Calculated properties

When RaAlO6I [#149] is calculated with HSEsol, the theoretical smallest direct gap is 4.644 eV.
When BaSr3H4N4 [Imm2] is calculated with r²SCAN+D4, the theoretical smallest direct gap is 1.748 eV.
We ran evGW0@r²SCAN on KNaTiF6 [#149] (under biaxial strain of +2% in the (10-10) plane) and found that its theoretical smallest direct gap is 11.12 eV.
In the lab, unstrained AgGaO2 (Pna21) shows a band gap of 2.2 eV (powder). We ran HSE06 on alpha-AgGaO2 [R-3m] (+2.25% shear strain between [1-100] and [11-20]) and found that its theoretical smallest direct gap is 3.457 eV.